| crystal | symmetry | case | theory | remark | result | experiment |
|---|---|---|---|---|---|---|
| Cs2TaCl4I2 | #139 | - | r2SCAN | - | volume 35.9 Å³ per atom | - |
| CuLi2IrH6 | P-3m1 | - | HSE06 | - | calculated band gap 2.46 eV | - |
| ScInGe | Cmcm | - | r2SCAN | - | energy of formation -0.47 eV per atom | - |
| C2Cl4N3P | #63 | - | TPSSh | - | calculated band gap 4.53 eV | - |
| LuRu2BP | #63 | - | r2SCAN | - | lowest optical phonon at the zone centre (negative if imaginary) 87.54 cm⁻¹ | - |
| Sn | #12 | - | LDA | - | volume 34.3 Å³ per atom | Sn (I41/amd): volume = 27.06 Å³/atom (298 K, diffraction) |
| hafnium zirconium boride (HfZrB4) | #191 | - | r2SCAN | - | lattice constant a 3.151 Å; lattice constant c 7.034 Å; density 8.591 g/cm³; mean distance to the nearest neighbour 2.056 Å; shortest distance from B to its first shell of neighbours 1.819 Å; longest distance from B to its first shell of neighbours 1.819 Å | - |
| Sr2GeO2Te2 | #12 | pressure: 6 GPa | PET-OMAD-S (machine-learned potential) | - | volume 20.3 Å³ per atom | - |
| Tl6AlGaPtO8 | #216 | - | r2SCAN | - | density 10.02 g/cm³; mean distance to the nearest neighbour 2.071 Å; lattice constant a 10.29 Å; mean distance from the Tl site to its 5 nearest neighbours 2.419 Å | - |
| intermetallic Fe2Co3 | #166 | - | PBEsol | - | net moment 2.07 μB per atom | - |
| intermetallic NiPtCu6 | #123 | - | PET-OMat-S (machine-learned potential) | - | shear modulus (Hill average) 56.20 GPa; Young's modulus (Hill average) 151.2 GPa; elastic constant C11 260.7 GPa; elastic constant C12 86.92 GPa; elastic constant C13 142.6 GPa; elastic constant C33 194.4 GPa | - |
| YFeO3 | R-3c | - | SCAN+rVV10 | - | net moment 0.98 μB per atom | - |
| vanadium molybdenum boride (VMo3B4) | #36 | Cmc21 chemical order, 40% hetero-pairs | LDA | doubtful: it includes the strain energy of another functional's geometry | energy relative to the Pm order 3.554 meV/atom | - |
| hexaiodobenzene (C6I6) | - | -0.75% equibiaxial strain in (001) | HSE06+D3 | - | calculated band gap 2.09 eV | - |
| Cs2Li4Ac2BiSb3 | #8 | - | r2SCAN | - | hole mass (harmonic mean over directions) 0.304 m_e | - |
| intermetallic CoSn | #221 | constrained to the CoAl lattice | LDA+SOC | - | calculated band gap 0.00 eV | unstrained CoSn (P6/mmm): band gap = 0 eV (metallic, no gap) |
| intermetallic LiCa5Hg5Sn | #44 | - | GAM | doubtful: it includes the strain energy of another functional's geometry | energy of formation -0.18 eV per atom | - |
| niobium chromium carbide (NbCr3C4) | #221 | - | PBEsol | - | net moment 0.46 μB per atom | - |
| La2Hf2O5Se2 | #139 | +1.5% equibiaxial strain in (001) | HSE03 | - | calculated smallest direct gap 2.749 eV | - |
| Cd4Zn4Se7Te | #25 | +1.5% shear deformation between [001] and [100] | r2SCAN | - | hole mass (harmonic mean over directions) 0.266 m_e; energy relative to the unstrained cell 0.514 meV/atom; shear stress 0.416 GPa | - |
| Zr2Sn2S5Se3 | #156 | - | HSE06+D3 | - | volume 24.4 Å³ per atom | - |
| Ni3Li | Pmm2 | - | WC | doubtful: it includes the strain energy of another functional's geometry | energy of formation 0.04 eV per atom | - |
| intermetallic MgSc2Fe | #123 | - | LDA | doubtful: it includes the strain energy of another functional's geometry | energy of formation -0.16 eV per atom | - |
| Sc3C2 | R-3m | - | MACE-MPA-0 (machine-learned potential) | - | elastic constant C44 1.78 GPa; Poisson's ratio (Hill average) 0.368 | - |